First-principles data

crystal & symmetry & case & theory & result & observed \\
\hline
DyNi2O6 & P-31m, No. 162 & - & PBEsol & formation energy -1.48 eV atom⁻¹ & - \\
AlN & P42/mnm & -1.5% uniaxial strain along [110] & r2SCAN & cell volume per atom 10.7 Å^3/atom & unstrained AlN (P63mc): volume 10.43 Å³/atom (diffraction) \\
HfTi$_{4}$S$_{10}$ & C2/m & +1.6% biaxial strain in the (001) plane, other dimensions held & r2SCAN+rVV10 & mean NN distance 2.434 angstrom; minimum first-shell coordination distance d$_{min}$ of S 2.408 angstrom; largest S–ligand distance in the first coordination shell 2.538 angstrom & - \\
Hf$_{5}$Zn & P$\bar{6}$2m & - & r2SCAN & cell volume per atom 21.0 Å^3/atom & - \\
Au$_{4}$Te$_{2}$SeS & Cm & - & PET-MAD-S 1.6 (machine-learned potential) & transverse wave speed c$_{T}$ in a polycrystalline solid 0.891 km s⁻¹; θ$_{D}$ from the mean sound velocity 101.1 K & - \\
SrZn$_{2}$F$_{6}$ & P$\bar{3}$1m & - & r2SCAN & low-frequency dielectric constant 7.5 & - \\
Ti$_{2}$AlC & R$\bar{3}$m & - & r2SCAN & electronic density of states near the Fermi level (within about 0.2 eV) 0.315 states/eV per atom; average Fermi velocity 4.355 10⁵ m/s; unscreened plasma energy averaged over polarisation directions 3.686 eV; Drude ħω_p (ab-plane component) 4.311 eV; c-axis Drude plasma frequency 1.893 eV; (ρλ)_avg over directions 17.94 10⁻¹⁶ Ω m² & - \\
NaLi2P & Fm-3m & - & r2SCAN & cell volume per atom 15.0 Å^3/atom & - \\
Na2ThAs2 & P-3m1 & +2.4% biaxial strain in the (11-20) plane, other dimensions held & r2SCAN+SOC & theoretical direct gap E$_{g}$,dir 1.809 eV & - \\
PbHg$_{2}$ZnSe$_{4}$ & Pm & - & PBEsol & formation energy -0.29 eV atom⁻¹ & - \\
Ge$_{3}$SnO$_{8}$ & Cmmm & - & PBEsol & theoretical VBM–CBM gap 1.18 eV & - \\
caesium astatide (CsAt) & Pm$\bar{3}$m & - & PBEsol & highest phonon frequency at q = 0 for the cell used in the calculation 58.24 cm-1 & - \\